DFT results

## 4H-ZnS, +0.75% biaxial strain in the (0001) plane
r2SCAN results
CBM effective mass: 0.19 m_e
measured: unstrained ZnS (phase not stated): electron mass 0.28 m_e (300 K)

## K2TaNbO6 in P4/mmm, no. 123, -1.2% uniaxial strain along [001]
PET-OMat-S (machine-learned potential) results
remark: without LO-TO splitting
highest Γ-point phonon frequency: 836 cm-1

## VPtSi in F-43m, no. 216
PET-OMat-S (machine-learned potential) results
speed of sound (longitudinal, polycrystalline): 4.800 km s⁻¹
polycrystalline transverse sound velocity: 1.889 km s⁻¹
Debye characteristic temperature from elastic data: 250.5 K

## ordered NiGe0.5Si0.5 in P21/m, no. 11, -1.2% uniaxial strain along [100]
PBEsol results
largest Ge–ligand distance in the first coordination shell: 2.773 Å
mean strain normal to the load axis: 0.407 %

## WTiO4 in Cmmm, no. 65, -1% biaxial strain in the (010) plane
PBE results
average volume per atom: 10.9 Å^3/atom

## NaCdSb in P4/nmm
PBEsol results
GH: 12.55 GPa
Young's modulus (Voigt–Reuss–Hill average): 33.13 GPa
c11: 68.42 GPa
c12: 9.90 GPa
c13: 17.61 GPa

## NbSiCSn in Pmm2, no. 25
PBE results
remark: doubtful: it includes the strain energy of another functional's geometry
E_f: 0.49 eV/atom

## MnPtSn in P42/mmc
r2SCAN results
E_f: -0.51 eV/atom

## Mg3Cd3Zn2S8 in C2/m, at 6 GPa
PBE results
unit-cell parameter a: 24.10 Å
b-axis lattice constant: 3.663 Å
c-axis length: 6.351 Å
D_calc: 4.742 g/cm³
nearest-neighbor distance averaged over all atoms: 2.559 Å
shortest center-to-vertex distance in the Zn coordination polyhedron: 2.510 Å

## GeBi2Te4 in I-4m2, no. 119
PBEsol results
E_f: -0.08 eV/atom
measured: GeBi2Te4 (R-3m): formation enthalpy -149.8 kJ/mol, or -0.2218 eV/atom (powder, 298 K, EMF of concentration cells)

## Co in Im-3m
LDA results
electronic DOS in a window of about ±0.2 eV centered on the Fermi energy: 1.565 states/eV per atom
mean Fermi velocity ⟨vF⟩: 2.918 10⁵ m/s
electron spin polarization in an energy window around EF: -80.38 %
maximum atom-resolved spin moment: 1.642 Bohr magnetons
measured: Co (Im-3m): ordered moment 1.7 μB (film, for Co)

## ordered GaP0.75As0.25 in Amm2, no. 38
PET-OMAD-S (machine-learned potential) results
average volume per atom: 20.7 Å^3/atom

## KSrHfBiO6 in P4/nmm, no. 129
LAK results
remark: doubtful: it includes the strain energy of another functional's geometry
E − E(F-43m ordering): 31.96 meV/atom

## In5AlN3As3 in Cm, no. 8
SevenNet-0 (machine-learned potential) results
E_f: -0.06 eV/atom

## face-centered cubic Cu
optB88-vdW results
electronic DOS in a window of about ±0.2 eV centered on the Fermi energy: 0.287 states/eV per atom
mean Fermi velocity ⟨vF⟩: 11.50 10⁵ m/s

## PdNiZnAg in Cm, no. 8
PBE results
electronic DOS in a window of about ±0.2 eV centered on the Fermi energy: 0.627 states/eV per atom
mean Fermi velocity ⟨vF⟩: 4.285 10⁵ m/s

## AlSe, nanosheet, -0.75% uniaxial strain along a shortest lattice vector
r2SCAN results
CBM effective mass: 0.36 m_e

## AlGaNSb in Pc, +1% uniaxial strain along [001]
LAK results
theoretical VBM–CBM gap: 0.00 eV

## t-ZrO2
WC results
theoretical Eg (direct): 4.115 eV
measured: ZrO2 (tetragonal, P42/nmc): smallest direct gap 5.87 eV (film, nanostructure, 5 nm layers in Al2O3 nanolaminate, Al2O3 absorption subtracted, optical transmission and reflection)

## ordered Mg0.5Zn0.5O in P3m1, no. 156
revTPSS results
remark: doubtful: it includes the strain energy of another functional's geometry
ΔE relative to Cm: -1.24 meV/atom

## BiVN2F2 in Cmmm
PBE results
electronic DOS in a window of about ±0.2 eV centered on the Fermi energy: 0.339 states/eV per atom
electron spin polarization in an energy window around EF: 14.96 %
maximum atom-resolved spin moment: 1.093 Bohr magnetons

## PdFe in P-3m1, no. 164
PET-OMat-S (machine-learned potential) results
average volume per atom: 13.9 Å^3/atom

## In3GaTeSe3 in P3m1, no. 156
PBE+D3(BJ) results
average volume per atom: 29.6 Å^3/atom

## Ca2NH in P-6m2, no. 187, at 6 GPa
r2SCAN results
theoretical VBM–CBM gap: 1.43 eV

## ordered Si0.5Ge0.375Sn0.125 in Pm, no. 6, -2% biaxial strain in the (001) plane
PET-OMat-S (machine-learned potential) results
average volume per atom: 22.6 Å^3/atom

## CO2 in P6222, no. 180, at 3 GPa
MACE-MPA-0+D3(BJ) (machine-learned potential) results
average volume per atom: 8.4 Å^3/atom
measured: CO2 (Pa-3) at ambient pressure: volume 14.82 Å³/atom (150 K, diffraction)

## AuAgIn8 in C222
MACE-MPA-0 (machine-learned potential) results
remark: without LO-TO splitting
highest Γ-point phonon frequency: 132 cm-1

## ordered PtGe0.5Si0.5 in Pmc21, no. 26, +3% shear strain between [100] and [001]
PBE results
electronic DOS in a window of about ±0.2 eV centered on the Fermi energy: 0.249 states/eV per atom
E_strain: 2.217 meV/atom
shear stress component: 1.482 GPa

## orthorhombic YAlO3
MACE-MPA-0 (machine-learned potential) results
ΔE relative to R32: -220.9 meV/atom

## ordered Sc0.5In0.5N in P-6m2, no. 187, +3.6% uniaxial strain along [0001], other dimensions held
PBEsol results
E_strain: 11.81 meV/atom
uniaxial stress σ (positive in tension): 7.275 GPa

## Ni3Pd in P-3m1, no. 164
PBE results
magnetic moment per atom: 0.57 μB/atom
measured: Ni0.75Pd0.25 (alloy, Fm-3m): saturation moment per atom 0.59 μB

## YSc2InN4 in P2/m, no. 10, -1% uniaxial strain along [001]
PBE results
theoretical VBM–CBM gap: 0.81 eV